Bi$_{2}$F$_{2}$STe [#156] was studied in optB88-vdW, where its mean atomic volume equals 24.4 Å³/atom.
Within PET-MAD-S 1.6 (machine-learned potential), Lu2Si2O7 [C2/m] is found to have a mean atomic volume of 12.5 Å³/atom. Experimentally, it has a volume of 12.51 Å³/atom (293 K, diffraction).
Within LDA, AlC$_{2}$SnTi$_{4}$ [#187] is found to have a mean atomic volume of 13.8 Å³/atom.
NiAs-type scandium monotelluride (-1% biaxial strain in the (11-20) plane) was studied in MACE-MPA-0 (machine-learned potential), where its mean atomic volume equals 25.4 Å³/atom.
ordered In$_{0.5}$Al$_{0.5}$P [#122] (-1.5% biaxial strain in the (001) plane) was studied in HISS+SOC, where its mean atomic volume equals 22.2 Å³/atom.
MgSe$_{2}$Te$_{3}$Zn$_{4}$ [#119] (-1.2% uniaxial strain along [001]) was studied in SevenNet-l3i5 (machine-learned potential), where its mean atomic volume equals 27.9 Å³/atom.
Within vdW-DF-C09, rhombohedral barium metatitanate (+1% biaxial strain in the (10-10) plane) is found to have a mean atomic volume of 12.9 Å³/atom. In experiments on unstrained BaTiO3 (R3m), the volume is 12.83 Å³/atom (diffraction).
Within PBEsol, InPd$_{5}$ [#65] is found to have a mean atomic volume of 15.2 Å³/atom.
Within r²SCAN+D3(BJ), NbPt$_{4}$W$_{3}$ [#139] is found to have a mean atomic volume of 15.3 Å³/atom.
ordered ZnS$_{0.75}$Te$_{0.25}$ [#8] was studied in PET-MAD-S 1.6 (machine-learned potential), where its mean atomic volume equals 21.7 Å³/atom.
Within PBEsol, BiCuSn [#186] is found to have a mean atomic volume of 23.9 Å³/atom.
Within r2SCAN, LuNbO$_{8}$Zr$_{2}$ [#82] is found to have a mean atomic volume of 11.5 Å³/atom.
ilmenite cadmium metastannate [#148] was studied in SevenNet-0 (machine-learned potential), where its mean atomic volume equals 13.6 Å³/atom.
Within r2SCAN, AgAuZnCl4 [I-4] is found to have a mean atomic volume of 26.9 Å³/atom.
Within r²SCAN+rVV10, Ba$_{4}$CoFeO$_{6}$ [#12] is found to have a mean atomic volume of 16.8 Å³/atom.
AgSSb [#12] (at 6 GPa) was studied in PBEsol, where its mean atomic volume equals 20.4 Å³/atom.
B20 manganese silicide (+1.5% biaxial strain in the (001) plane) was studied in PBEsol, where its mean atomic volume equals 11.4 Å³/atom. In the lab, unstrained MnSi (P213) shows a volume of 11.82 Å³/atom (diffraction).
Within r2SCAN, Li$_{2}$Se$_{4}$SnTh [#10] (-1% biaxial strain in the (001) plane) is found to have a mean atomic volume of 24.7 Å³/atom.
NNbTa [#164] was studied in LAK, where its mean atomic volume equals 14.0 Å³/atom.
Within PBEsol, InY$_{3}$Zn$_{2}$ [#123] is found to have a mean atomic volume of 23.0 Å³/atom.
BiCdI$_{6}$Rb [#149] was studied in PBEsol, where its mean atomic volume equals 46.2 Å³/atom.
GaMoTa$_{2}$ [#123] was studied in r²SCAN+SOC, where its mean atomic volume equals 16.5 Å³/atom.
Within PBEsol, Cl$_{4}$In$_{2}$NaTl [#10] is found to have a mean atomic volume of 29.1 Å³/atom.
Cd$_{3}$MgSe$_{2}$Te$_{2}$ [#38] was studied in r2SCAN, where its mean atomic volume equals 31.4 Å³/atom.